First-principles data

LDA run on Au₂AgCuIn₂ [C2, monoclinic] finished: atomic volume = 17.4 Å3/atom
GGA-PBEsol run on In3Al3As3N2Sb [Cm] finished: atomic volume = 21.1 Å3/atom
r²SCAN run on Ag₂Sb₂SeS₅ [Cm, monoclinic] finished: atomic volume = 22.7 Å3/atom
AM05 run on CaSn₂S₃ [I4/mmm, tetragonal] finished: atomic volume = 24.0 Å3/atom
MS0 run on PbSnO3 [R-3] finished: atomic volume = 17.1 Å3/atom; vs experiment: PbSnO3 (Fd-3m): volume 15.39 Å³/atom (diffraction)
GGA-PBEsol run on CdPb₃Sn₂Te₆ [Pm, monoclinic], at 3 GPa finished: atomic volume = 29.8 Å3/atom
HSE run on SrPd₂In [P6₃/mmc, hexagonal], -0.5% uniaxial strain along [11-20] finished: atomic volume = 23.9 Å3/atom
HSE run on Pb₄CdSnTe₆ [P-3m1, trigonal] finished: atomic volume = 33.0 Å3/atom
GGA-PBEsol run on AuCu3Li4 [P4/mmm] finished: atomic volume = 12.9 Å3/atom
GGA-PBEsol run on Nb₆IrPt [Pm-3, cubic] finished: atomic volume = 16.8 Å3/atom
GGA-PBEsol run on CsBr [P63/mmc] finished: atomic volume = 46.0 Å3/atom
rigid-ion Morse (force field) run on Mg3ZnO4 [Pmm2], +3% biaxial strain in the (001) plane finished: atomic volume = 11.4 Å3/atom
LDA run on Th3P4-type titanium(IV) nitride [I-43d, cubic] finished: atomic volume = 8.5 Å3/atom
PET-MAD-S 1.6 (machine-learned potential) run on rock-salt TiC [Fm-3m], -1% uniaxial strain along [111] finished: atomic volume = 10.2 Å3/atom; vs experiment: unstrained TiC (Fm-3m): volume 10.13 Å³/atom (diffraction)
r²SCAN run on Be₄Zn₃CdSe₈ [P1, triclinic] finished: atomic volume = 20.4 Å3/atom
GGA-PBEsol run on Ga2Al2N3As [Cmm2] finished: atomic volume = 13.4 Å3/atom
optB88-vdW run on Ir₅Cd [P4/mmm, tetragonal] finished: atomic volume = 15.3 Å3/atom
HSE run on Na2MoF5 [P4/mmm] (remark: not the ground state) finished: atomic volume = 17.4 Å3/atom
r²SCAN run on SrLaCdIn [F-43m] finished: atomic volume = 31.8 Å3/atom
r²SCAN run on BaVN₂ [P4/nmm, tetragonal] finished: atomic volume = 15.2 Å3/atom
HSE run on La₂Ru₄ZnGe₃ [P-4m2, tetragonal] finished: atomic volume = 18.4 Å3/atom
r²SCAN run on Ag₂SrGeCl₆ [R3, rhombohedral] finished: atomic volume = 26.6 Å3/atom
r²SCAN run on MgSc2In [P4/mmm] finished: atomic volume = 22.5 Å3/atom
r²SCAN run on Sc₂PbSnO₆ [R-3, rhombohedral] finished: atomic volume = 14.1 Å3/atom